crystal	symmetry	system	functional	remark	V/N [Å³/atom]	measured
HgZn3Te4	P3m1	-	LDA	-	28.9	-
rhombohedral ZnSnF₆	R3̄	(0001) in-plane biaxial strain of +3%	PET-OMat-S (machine-learned potential)	-	15.2	unstrained ZnSnF6 (R-3): volume 13.55 Å³/atom (diffraction)
monoclinic ordered Mg₀.₂₅Cd₀.₅Hg₀.₂₅S	Pm	uniaxially strained by +1.2% along [001]	LDA	-	24.1	-
trigonal TlCdRhCl₆	P312	(101̄0) in-plane biaxial strain of -1%	optB88-vdW	-	28.2	-
NaMgAs	P4/nmm	-	PET-OMat-S (machine-learned potential)	-	23.4	volume 23.26 Å³/atom (diffraction)
TlAsF6	R-3	+1.5% biaxial strain in the (11-20) plane	r2SCAN	-	15.5	-
trigonal Sc₂O₂S	P3̄m1	-	MACE-MPA-0+D3(BJ) (machine-learned potential)	-	13.4	Sc2O2S (P63/mmc): volume 13.43 Å³/atom (diffraction)
tetragonal Rb₂Cd₂F₄BrCl	I4mm	at 2 GPa	r2SCAN	-	21.2	-
orthorhombic Sn₂Si₅C	Cmm2	-	PET-OMat-S (machine-learned potential)	-	20.7	-
tetragonal Ba₂Ag₂SeTeF₂	P4mm	-	optB88-vdW	-	24.4	-
triclinic C₆H₄ClNO₂	P1	at 4 GPa	rVV10	-	9.3	C6H4ClNO2 (P1) at ambient pressure: volume 11.08 Å³/atom (90 K, diffraction)
hexagonal Eu₂PdCuP₂	P6̄m2	-	HISS	-	20.8	-
Mg2V2O7	C2/m	-	SCAN+rVV10	-	11.9	Mg2V2O7 (P-1): volume 12.13 Å³/atom (diffraction)
rhombohedral V₂S₃	R3̄c	-	PBEsol	-	15.0	-
rhombohedral InGa₅BAs₇	R3m	uniaxially strained by -1.5% along [0001]	PET-OMAD-S+D3(BJ) (machine-learned potential)	-	21.3	-
trigonal TiMo₂SiC₄	P3m1	-	r2SCAN	-	12.3	-
monoclinic Fe₂Sb₂O₇	C2/m	-	PBEsol	not the ground state	13.8	-
monoclinic Ta₃TiCN₃	Pm	-	r2SCAN	-	10.7	-
rhombohedral ordered In₀.₂₅Al₀.₇₅P₀.₅As₀.₅	R3m	-	HSE06	-	23.0	-
tetragonal KGaSiS₄	I4̄	-	HSE06	-	25.3	-
cubic TiS₂	Fd3̄m	-	r2SCAN	-	19.7	TiS2 (C2/m): volume 39.12 Å³/atom (diffraction)
BeCd4S5	I-4	at 2 GPa	r2SCAN	-	22.0	-
Nb5Mo3	P4/mmm	at 4.5 GPa	HSE06	-	16.5	-
hexagonal Ga₂S₃	P6₁	(112̄0) in-plane biaxial strain of +2%	PBEsol	-	22.0	unstrained Ga2S3 (Cc): volume 21.34 Å³/atom (294 K, diffraction)